When unstrained MgMoO4 (C2/m) is measured, the volume is 13.23 Å³/atom (293 K, diffraction). Calculations on wolframite-type MgMoO4 ((001) in-plane biaxial strain of -3.6%) with DFT (PBEsol) yield a V/N of 10.4 Å³ per atom.
Calculations on omega-phase Ti (-2.4% uniaxial deformation along [1-100]) with GFN1-xTB (tight binding) yield an elastic strain energy of 4.937 meV/atom and an axial stress under uniaxial loading (tensile positive) of -4.232 GPa.
Calculations on BaPt2Zn2 (space group I4/mmm) with optPBE-vdW yield a V/N of 21.8 Å³ per atom.
Calculations on tetragonal Al1 Cu6 Mo1 (space group P4/mmm, no. 123) with hybrid DFT (HSE06) yield a formation energy from the elements of 0.12 eV/atom.
Experimentally, unstrained V2B3 (Cmcm) has a volume of 8.41 Å³/atom (diffraction). Calculations on V2B3 (space group Cmcm) (+2% uniaxial strain along [100]) with DFT (r2SCAN) yield a V/N of 8.3 Å³ per atom.
Calculations on orthorhombic Al1 Ga1 In1 P3 (space group Cmc2_1, no. 36) with DFT (PBEsol) (remark: without LO-TO splitting) yield a highest phonon wavenumber at q = 0 (without LO–TO splitting) of 429 1/cm.
With MACE-MPA-0 (machine-learned potential), we obtain for YInCO (space group R-3m) an elastic stiffness coefficient c44 of 39.82 GPa, a Poisson's ratio (Voigt–Reuss–Hill average) of 0.309, a v_L (polycrystal) of 5.778 km/s, a shear sound speed (polycrystalline) of 3.036 km/s and a θ_D^el of 398.2 K.
Calculations on tetragonal Ag1 Cu1 S4 Tl2 (space group I-42m, no. 121) ((001) in-plane biaxial strain of +1.2%) with DFT (PBEsol) (remark: without LO-TO splitting) yield a highest phonon wavenumber at q = 0 (without LO–TO splitting) of 287 1/cm.
With DD-RSH-CAM, we obtain for Cs2SbOF5 (space group I4mm) (on the lattice of Cs2BiOF5) a calculated band gap of 8.86 eV.
Calculations on monoclinic Ga2 Ge3 In1 La3 Y3 (space group C2, no. 5) with MACE-MPA-0 (machine-learned potential) yield a V/N of 26.2 Å³ per atom.
With rVV10, we obtain for rhombohedral ordered TlGaSe1.5Te0.5 (space group R3m, no. 160) ((0001) in-plane biaxial strain of +0.8%) (remark: doubtful: the gap is so narrow that the bands may be crossed or inverted) a calculated minimum direct band gap of 0.231 eV.
Calculations on tetragonal Mg1 Sb1 Tl1 (space group P4/nmm, no. 129) with DFT (PBEsol) (remark: doubtful: the gap is so narrow that the bands may be inverted) yield an electron effective mass of 0.22 mₑ.
With DFT (r2SCAN), we obtain for tetragonal Al1 Ga1 N3 Sc1 (space group I4mm, no. 107) ((110) in-plane biaxial strain of +4.5%) an elastic strain energy of 41.79 meV/atom and a mean in-plane normal stress in the tension-positive convention of 13.24 GPa.
With SOGGA, we obtain for orthorhombic Ag8 Co1 Cu1 (space group Cmmm, no. 65) (remark: not the ground state) a density of electronic states g(E) within roughly 0.2 eV on either side of the Fermi level of 0.568 states/eV per atom, a spin polarisation near the Fermi level of -55.88 % and a largest on-site spin moment of 1.612 μ_B.
Calculations on rhombohedral Ba1 Ni1 Sn2 (space group R-3m, no. 166) with GAM yield a formation energy from the elements of -0.25 eV/atom.
With BLYP+U, we obtain for cubic Ba2 Er1 O6 P1 (space group Fm-3m, no. 225) a largest on-site spin moment of 2.941 μ_B.